DFT results

r²SCAN predicts that TiTaMoAl (space group Cmm2) has a V/N of 16.4 Å^3/atom.
LDA predicts that ordered GeSe0.25Te0.75 (space group No. 65) has a V/N of 23.9 Å^3/atom.
r²SCAN gives LaAgMg5 (space group No. 123) (remark: doubtful) a V/N of 25.6 Å^3/atom.
MACE-MPA-0 (machine-learned potential) predicts that Zr3GeO8 (space group No. 215) has a V/N of 11.2 Å^3/atom. Experiment gives Zr3GeO8 (I-42m) a volume of 10.91 Å³/atom (diffraction).
HSE predicts that Ir2Ni4In2BC (space group No. 139) has a V/N of 12.4 Å^3/atom.
LDA predicts that CaCdO2 (space group Pnma) has a V/N of 12.9 Å^3/atom.
HSE gives Zr2Hf3Ir (space group No. 166) a V/N of 21.3 Å^3/atom.
r2SCAN+rVV10 predicts that SrPt2Al9 (space group P6/mmm) has a V/N of 19.1 Å^3/atom.
r2SCAN+D3(BJ) predicts that ZrTa3Si2Ge2Te4 (space group No. 42) has a V/N of 21.7 Å^3/atom.
PET-OMat-S (machine-learned potential) predicts that Sc4TiNbIn6 (space group No. 139) has a V/N of 21.3 Å^3/atom.
PET-OMat-S (machine-learned potential) predicts that Mo3As2P (space group No. 190) has a V/N of 15.7 Å^3/atom.
vdW-DF2 gives Ge5SSe2Te2 (space group R3m) a V/N of 29.7 Å^3/atom.
r²SCAN predicts that BaSrSn2N4 (space group No. 82) has a V/N of 17.8 Å^3/atom.
r²SCAN gives Ag2CuTaTe4 (space group No. 111) a V/N of 30.9 Å^3/atom.
WC gives BaCuGaSn2 (space group No. 107) a V/N of 24.3 Å^3/atom.
PBE0 gives K2GaO2F (space group P-3m1) a V/N of 13.6 Å^3/atom.
GGA-PBEsol gives ordered RhZn0.5Mg0.5 (space group No. 123) a V/N of 13.9 Å^3/atom.
r²SCAN gives NaBeAs (space group P4/nmm) a V/N of 17.2 Å^3/atom. Experiment gives NaBeAs (P63/mmc) a volume of 18.85 Å³/atom (diffraction).
rSCAN predicts that ordered CaS0.5Se0.5 (space group No. 166) (+1.5% biaxial strain in the (0001) plane) has a V/N of 25.0 Å^3/atom.
r²SCAN gives In2GaAuO6 (space group No. 2) a V/N of 11.6 Å^3/atom.
r2SCAN+D3(BJ) gives ordered Hf0.5Ti0.5Se2 (space group No. 10) (-2% biaxial strain in the (100) plane) a V/N of 22.8 Å^3/atom.
BEEF-vdW gives rock-salt NbC (space group No. 225) (+2.25% uniaxial strain along [111]) a V/N of 11.4 Å^3/atom. Experimentally, unstrained NbC (Fm-3m) has a volume of 11.16 Å³/atom (diffraction).
rVV10 predicts that Cd2MnI5Cl (space group No. 8) (+1.5% uniaxial strain along [100]) has a V/N of 34.3 Å^3/atom.
optPBE-vdW predicts that ZrTiZnN (space group No. 10) has a V/N of 15.0 Å^3/atom.
BLYP predicts that BaLaZn2In2 (space group P-3m1) has a V/N of 30.9 Å^3/atom.
optB88-vdW predicts that W2IrRu (space group No. 65) has a V/N of 15.1 Å^3/atom.
r2SCAN+D3(BJ) predicts that Ca4SiGeO8 (space group No. 22) has a V/N of 13.4 Å^3/atom.
rev-vdW-DF2 gives TaSnSe2 (space group P-6m2) a V/N of 24.1 Å^3/atom.
SevenNet-0 (machine-learned potential) gives VMn2Cd (space group Cmmm) (remark: doubtful: it relaxed to a cell whose proportions differ from the given one's by over 8%) a V/N of 14.4 Å^3/atom.
HSE predicts that epsilon-TiO has a V/N of 10.1 Å^3/atom. As measured, TiO (Fm-3m) has a volume of 9.11 Å³/atom (diffraction).
GFN1-xTB (tight binding) gives GaAl4As5 (space group I-4m2) a V/N of 22.1 Å^3/atom.
HSE gives HfTiPd2W2 (space group No. 44) a V/N of 17.0 Å^3/atom.